Calculated properties

- Hf2Zr2S5Se3 (Pm, monoclinic): HSE06+D3 mean atomic volume 24.1 Å^3/atom
- Pd6CuAl2 (Fmmm, orthorhombic): HSE06 mean atomic volume 14.2 Å^3/atom
- RbGaHf2O6 (P4/mmm), at 10 GPa: r2SCAN mean atomic volume 13.6 Å^3/atom
- InGa3PNAs2 (Pmm2, orthorhombic): r2SCAN mean atomic volume 20.0 Å^3/atom
- C5H3I2N (Fmm2, orthorhombic), uniaxial strain ε = -0.75% along [100]: rVV10 mean atomic volume 15.7 Å^3/atom [experimental value: unstrained C5H3I2N (Fmm2): volume = 16.30 Å³/atom (148 K, diffraction)]
- Al2Ti2O7 (C2/c, monoclinic), uniaxial strain ε = +1.5% along [001]: PET-OMAD-S (machine-learned potential) mean atomic volume 12.2 Å^3/atom
- Zr2Ti2Au (Cmmm, orthorhombic): r2SCAN mean atomic volume 19.5 Å^3/atom
- LiMgCu12Al2 (Imm2, orthorhombic), ε_biax = +1.6% in the (010) plane: r2SCAN mean atomic volume 12.4 Å^3/atom
- Al2B5N4As3 (Imm2, orthorhombic): r2SCAN mean atomic volume 12.2 Å^3/atom
- Li7NbO6 (R3, rhombohedral), ε_biax = +2% in the (11-20) plane: PBEsol mean atomic volume 9.4 Å^3/atom
- C8H6N2S6 (P21/c, monoclinic), under 1.5 GPa: r²SCAN+D3(BJ)-ATM mean atomic volume 12.3 Å^3/atom [experimental value: C8H6N2S6 (P21/c) at ambient pressure: volume = 13.60 Å³/atom (150 K, diffraction)]
- Pb4Ge7C5 (Pm), at 5 GPa: PBEsol mean atomic volume 17.8 Å^3/atom
- CrRh3 (Pm-3m, cubic), noncollinear tetrahedral spin configuration: LDA (remark: doubtful) mean atomic volume 12.7 Å^3/atom
- AgBC4N4 (P-43m, cubic): PET-OMAD-S (machine-learned potential) mean atomic volume 18.4 Å^3/atom
- FeN3O3Br (P63mc, hexagonal), under 1 GPa: HSE06+D3 mean atomic volume 16.9 Å^3/atom
- RhIn3 (Pnma): PBEsol mean atomic volume 20.2 Å^3/atom
- La2Ni3ZnSb4 (P-4m2, tetragonal), uniaxial strain ε = -0.5% along [110]: PBEsol mean atomic volume 20.3 Å^3/atom
- CoAl3 (P63/mmc, hexagonal): HSE06 mean atomic volume 13.6 Å^3/atom
- MnFe2Al3 (Cmmm, orthorhombic), under 8 GPa: MACE-MPA-0 (machine-learned potential) mean atomic volume 11.5 Å^3/atom
- C7H5P (Pc, monoclinic), under 1.5 GPa: MACE-MPA-0+D3(BJ) (machine-learned potential) mean atomic volume 10.5 Å^3/atom
- Sr2LiAgIn4Sn2 (Amm2, orthorhombic): HSE06 mean atomic volume 27.1 Å^3/atom
- In3Ga5N7Sb (Pm, monoclinic): PET-OMat-S (machine-learned potential) mean atomic volume 16.3 Å^3/atom
- H2Pb2O3 (P-3m1, trigonal): r²SCAN+rVV10 mean atomic volume 14.4 Å^3/atom
- Sc2VPO8 (I-4m2, tetragonal), under 1.5 GPa: r2SCAN mean atomic volume 11.1 Å^3/atom
- Re5Si (Cmmm, orthorhombic): MS-B86bl mean atomic volume 14.3 Å^3/atom
- Cd7STe6 (R3m, rhombohedral), ε_biax = +0.5% in the (0001) plane: Stillinger-Weber (force field) mean atomic volume 32.8 Å^3/atom
- UIr (P21/c, monoclinic), uniaxial strain ε = +4.5% along [010]: PBEsol mean atomic volume 19.8 Å^3/atom [experimental value: unstrained UIr (P21): volume = 20.57 Å³/atom (diffraction)]
- NaLaTi2O6 (P4/mmm, tetragonal), ε_biax = +2% in the (100) plane: PET-OMAD-S (machine-learned potential) mean atomic volume 12.0 Å^3/atom
- PdPt2 (C2/m): EAM (force field) mean atomic volume 14.8 Å^3/atom
- Cr3Ni (Pm-3n), -1% biaxial strain in the (001) plane: PET-OMat-S (machine-learned potential) mean atomic volume 11.2 Å^3/atom
- L12 PdCu3, uniaxial strain ε = +0.75% along [110]: PBEsol mean atomic volume 12.2 Å^3/atom [experimental value: unstrained PdCu3 (Pm-3m): volume = 12.56 Å³/atom (diffraction)]
- Ru2CoNi2Al3 (R3m), +1% uniaxial strain along [1-100]: r2SCAN mean atomic volume 12.4 Å^3/atom